Benchmark for BaCaVO(PO4)2 (P21/c)

### Volume
| source | value | notes |
|---|---|---|
| r2SCAN+U | 13.05 Å³/atom | calculated |
| lab | 13.03 Å³/atom | diffraction |